formula & space group & system & measured & functional & remark & result \\
\hline
potassium hydrogen fluoride & R$\bar{3}$m & - & - & SevenNet-0 (machine-learned potential) & - & second-order elastic constant C$_{44}$ 2.12 GPa; ν (Hill average) 0.402; isotropic aggregate V$_{P}$ 3.588 km s⁻¹; transverse sound velocity v$_{t}$ of the polycrystalline aggregate 1.455 km s⁻¹; Debye temperature from elastic wave velocities 187.6 K \\
baddeleyite-type titania & P2$_{1}$/c & +1% strain applied along the [010] axis & unstrained TiO2 (anatase, I41/amd): electron mass = 1 m_e (single crystal) & mBEEF & doubtful & CBM effective mass 2.04 m₀ \\
CGeSn & Imma & - & - & GGA-PBEsol & - & relative energy E$_{rel}$ (reference: I41md ordering) -162.7 meV/atom \\
AsBiCa$_{2}$OSr$_{2}$ & I4mm & (110) in-plane biaxial strain of +3% & - & vdW-DF2 & - & calculated band gap E$_{g}$ 1.16 eV \\
CaCd$_{2}$O$_{4}$Sn & Aem2 & - & - & MACE-MPA-0+D3(BJ) (machine-learned potential) & - & Debye temperature from elastic wave velocities 302.5 K \\
V6RuCo & Pm-3 & - & - & GGA-PBEsol & - & DOS within ~0.2 eV of E$_{F}$ 0.867 states/eV per atom \\
indium orthotantalate & P1 & - & - & revPBE0 & - & calculated band gap E$_{g}$ 5.37 eV \\
D024 HfPd$_{3}$ & P6$_{3}$/mmc & - & - & LDA & - & DOS within ~0.4 eV of E$_{F}$ 0.151 states/eV per atom \\
B$_{2}$Fe$_{5}$Zr & Immm & moments aligned ferromagnetically & - & HISS & - & DOS within ~0.2 eV of E$_{F}$ 0.325 states/eV per atom; spin polarization around the Fermi energy -14.66 %; highest spin magnetic moment among all atomic sites 2.953 μB \\
RbKMoCl4Br2 & C2 & -1.2% uniaxial strain along [001] & - & HISS & - & calculated band gap E$_{g}$ 2.14 eV \\
C34H42N6NiS4 & P-1 & at 3 GPa & - & r2SCAN+D3(BJ) & - & lowest zone-centre optic mode frequency (negative when imaginary) 31.43 1/cm \\
CsCl-type lead(II) telluride & - & under 1.5 GPa & PbTe (Fm-3m) at ambient pressure: volume = 33.73 Å³/atom (diffraction) & HSE & - & cell volume per atom 30.3 A^3/atom \\
Cu3Au-type Pd$_{3}$Sn & - & (111) in-plane biaxial strain of +3% & - & rSCAN & - & R(589 nm) 68.94 %; n(589 nm) 2.847; extinction coefficient at 589 nm 4.676; n(193 nm) 1.319; extinction coefficient at 193 nm 1.736 \\
Co$_{2}$Fe$_{3}$Mn$_{3}$Ni$_{2}$ & P4mm & (001) in-plane biaxial strain of -0.75% & - & GGA-PBEsol & doubtful & a 2.417 Å; c-axis lattice parameter 17.64 Å; volumetric mass density 9.148 g/cc; average nearest-neighbor distance ⟨d$_{NN}$⟩ 2.417 Å; minimum first-shell distance around Ni 2.417 Å; longest Ni bond length in the first coordination shell 2.498 Å \\
Al$_{4}$Co$_{5}$Sn & P4/mmm & - & - & HSE & - & DOS within ~0.2 eV of E$_{F}$ 0.176 states/eV per atom \\
NaRb$_{3}$S$_{2}$ & P$\bar{4}$m2 & keeping the Cs$_{3}$NaS$_{2}$ lattice & - & HSE & - & calculated band gap E$_{g}$ 2.49 eV \\